Computed values

When boron nitride (P6<sub>3</sub>/mmc, no. 194) ((0001) in-plane biaxial strain of +1.2%) is calculated with rVV10, the volume per atom is 9 A^3/atom. As measured, unstrained BN (P63/mmc) has a volume of 9.04 Å³/atom (diffraction).
When ScGaAl<sub>2</sub>N<sub>4</sub> (P2/m, no. 10) is calculated with DFT (PBEsol), the volume per atom is 9 A^3/atom.
When IrCoSi<sub>2</sub> (P2<sub>1</sub>, no. 4) (+2% axial strain in the [100] direction) is calculated with DFT (PBE), the volume per atom is 12 A^3/atom.
We ran rev-vdW-DF2 on ordered Hf<sub>0.5</sub>Zr<sub>0.5</sub>S<sub>2</sub> (P-1, no. 2) (C2/m ordering, 33% unlike pairs) (remark: doubtful: it relaxed to a cell whose proportions differ from the given one's by over 8%) and found that its volume per atom is 22 A^3/atom.
We ran DFT (PBEsol) on Mg<sub>6</sub>S<sub>5</sub>Se (P3m1, no. 156) and found that its volume per atom is 23 A^3/atom.
When TiVO4 (Pnc2) is calculated with DFT (r2SCAN), the volume per atom is 10 A^3/atom.
When YN (F-43m) is calculated with r2SCAN+rVV10, the volume per atom is 18 A^3/atom. Experimentally, YN (Fm-3m) has a volume of 14.65 Å³/atom (diffraction).
When Bi4S3Te3 (Immm) is calculated with DFT (LDA), the volume per atom is 27 A^3/atom.
We ran PET-OMat-S+D3(BJ) (machine-learned potential) on ZrSiC2 (P63mc) (+2% biaxial strain in the (0001) plane) and found that its volume per atom is 14 A^3/atom.
When 3C-SiC (F-43m) (-1.5% uniaxial strain along [001]) is calculated with vdW-DF-cx, the volume per atom is 10 A^3/atom. As measured, unstrained SiC (F-43m) has a volume of 10.35 Å³/atom (diffraction).
We ran PET-MAD-S 1.6 (machine-learned potential) on ordered MgSe<sub>0.25</sub>Te<sub>0.75</sub> (P3m1, no. 156) ((0001) in-plane biaxial strain of -1%) and found that its volume per atom is 31 A^3/atom.
When CZTS (I-42m, no. 121) (-1.6% axial strain in the [001] direction) is calculated with DFT (LDA), the volume per atom is 19 A^3/atom. In experiments on unstrained Cu2ZnSnS4 (I-4), the volume is 20.02 Å³/atom (293 K, diffraction).
When AlGaHfMoO<sub>8</sub> (Cm, no. 8) ((010) in-plane biaxial strain of +2.4%) is calculated with vdW-DF-C09, the volume per atom is 13 A^3/atom.
We ran DFT (PBEsol) on Sc<sub>3</sub>TaO<sub>7</sub> (C222<sub>1</sub>, no. 20) ((010) in-plane biaxial strain of -0.8%) and found that its volume per atom is 11 A^3/atom.
When EuAl2Si2 (P-3m1) is calculated with PET-OMat-S (machine-learned potential), the volume per atom is 21 A^3/atom. As measured, it has a volume of 21.98 Å³/atom (293 K, diffraction).
We ran DFT (PBE) on CdZnSe2 (P3m1) and found that its volume per atom is 27 A^3/atom.
When HfVMn (Imma, no. 74) is calculated with WC, the volume per atom is 15 A^3/atom.
We ran PET-MAD-S 1.6 (machine-learned potential) on Hf<sub>2</sub>CN (R-3m, no. 166) ((11-20) in-plane biaxial strain of +3%) and found that its volume per atom is 13 A^3/atom.
We ran rVV10 on CdGe<sub>2</sub>I<sub>6</sub> (P-3m1, no. 164) and found that its volume per atom is 37 A^3/atom.
We ran DFT (PBE) on In<sub>2</sub>GaAlSb<sub>4</sub> (P3m1, no. 156) and found that its volume per atom is 33 A^3/atom.
We ran DFT (PBE) on A15 Zr<sub>3</sub>Au and found that its volume per atom is 21 A^3/atom. As measured, Zr3Au (Pm-3n) has a volume of 20.64 Å³/atom (diffraction).
When Pt<sub>2</sub>Cu<sub>3</sub> (R-3m, no. 166) is calculated with DFT (PBE), the volume per atom is 14 A^3/atom.
When zeta phase FeZn<sub>13</sub> ((001) in-plane biaxial strain of +0.8%) is calculated with DFT (PBEsol), the volume per atom is 14 A^3/atom. Measurements on unstrained FeZn13 (C2/m) find a volume of 14.66 Å³/atom (293 K, diffraction).
When SrRuO3 (I4/mcm) (-2.4% uniaxial strain along [100]) is calculated with DFT (r2SCAN), the volume per atom is 12 A^3/atom. When unstrained SrRuO3 (Pnma) is measured, the volume is 12.08 Å³/atom (diffraction).
We ran DFT (LDA) on PbFCl-type zirconium oxysulfide (-3% axial strain in the [110] direction) and found that its volume per atom is 13 A^3/atom. Experiment gives unstrained ZrOS (P213) a volume of 15.40 Å³/atom (diffraction).
When paraelectric lithium tantalate (-0.75% axial strain in the [1-100] direction) is calculated with PW91, the volume per atom is 11 A^3/atom. Experiment gives unstrained LiTaO3 (R3c) a volume of 10.56 Å³/atom (diffraction).
When scandium monogermanide (Cmcm, no. 63) ((100) in-plane biaxial strain of -0.5%) is calculated with DFT (PBEsol), the volume per atom is 18 A^3/atom.
When Pt2PdSi (P21/m) is calculated with DFT (PBEsol), the volume per atom is 16 A^3/atom.
When SnSi4Ge5 (R3m) is calculated with GFN1-xTB (tight binding), the volume per atom is 24 A^3/atom.
When KInP<sub>2</sub>S<sub>7</sub> (C2, no. 5) is calculated with MACE-MPA-0 (machine-learned potential), the volume per atom is 26 A^3/atom. As measured, it has a volume of 24.74 Å³/atom (diffraction).
We ran PET-OMat-S (machine-learned potential) on Co<sub>3</sub>NiGeSi<sub>3</sub> (Pm, no. 6) and found that its volume per atom is 12 A^3/atom.
When ZrTaPtZn (P4mm) is calculated with DFT (r2SCAN), the volume per atom is 17 A^3/atom.